Simulation summary

| compound | symmetry | theory | unit cell dimension a [Å] | unit-cell parameter c [Å] | density [g cm⁻³] | mean distance to the closest neighbouring atom [Å] | shortest center-to-vertex distance in the Pd coordination polyhedron [Å] | longest Pd–neighbour distance in the first coordination sphere [Å] | lab value |
|---|---|---|---|---|---|---|---|---|---|
| LaPd₂Sb₂ | P4/nmm, No. 129 | DFT-PBE | 4.693 | 10.57 | 8.492 | 2.818 | 2.614 | 2.706 | a = 4.568, c = 10.266 Å (polycrystal) |